First-principles data

Formula  Space group  Case  Method  Remark  Result  experiment
ordered AgGaS1.5Te0.5  C2, No. 5  -  DFT-r2SCAN  -  mean electronic dielectric constant ε∞ 7.090; n∞ (orientational average) 2.663  -
ordered In0.5Ga0.5N  P-4m2, No. 115  -  DFT-PBEsol  -  cell volume per atom 13.3 Å³/atom  -
ZrNbGe2Sb2  P4mm, No. 99  -  DFT-r2SCAN  -  near-Fermi-level density of states (DOS, window half-width ≈ 0.2 eV) 0.281 states/eV per atom  -
Ru4PdSi5  P4/mmm  -  PET-MAD-S 1.6 (machine-learned potential)  without LO-TO splitting  highest optical phonon frequency at Γ 439 1/cm  -
rhombohedral BaTiO3  R3m, No. 160  -2.4% [1-100] uniaxial strain  PET-OMat-S+D3(BJ) (machine-learned potential)  -  cell volume per atom 13.0 Å³/atom  unstrained BaTiO3 (R3m): volume = 12.84 Å³/atom (diffraction)
Rb2ZnGeS4  I-42m, No. 121  -  DFT-HSE06  -  formation energy -0.97 eV per atom  -
CaCu4In  F-43m, No. 216  +1.5% [001] uniaxial strain  DFT-HSE06  -  near-Fermi-level density of states (DOS, window half-width ≈ 0.2 eV) 0.392 states/eV per atom; strain energy 0.965 meV per atom; uniaxial stress σ (positive in tension) 1.267 GPa  -
HfTaVSi6  P2, No. 3  -  DFT-r2SCAN  -  formation energy -0.43 eV per atom  -